DFT results

[HSE06+D3] rhombohedral S (R-3), +1.5% biaxial strain in the (0001) plane: cell volume per atom = 26.6 A^3/atom [measured: unstrained S (R-3): volume 24.10 Å³/atom (diffraction)]
[GAM] CsMnCl3 (cesium manganese trichloride) (Pm-3m): directional harmonic mean hole mass ⟨1/m_h*⟩⁻¹ = 1.204 m₀, largest atomic spin magnetic moment = 4.530 μ_B
[r2SCAN] PbB2Te4 (I422) (remark: doubtful: it includes the strain energy of another functional's geometry): formation enthalpy = 0.09 eV/atom
[r2SCAN+rVV10] Sr3GeH2 (Cmcm): directional harmonic mean hole mass ⟨1/m_h*⟩⁻¹ = 0.805 m₀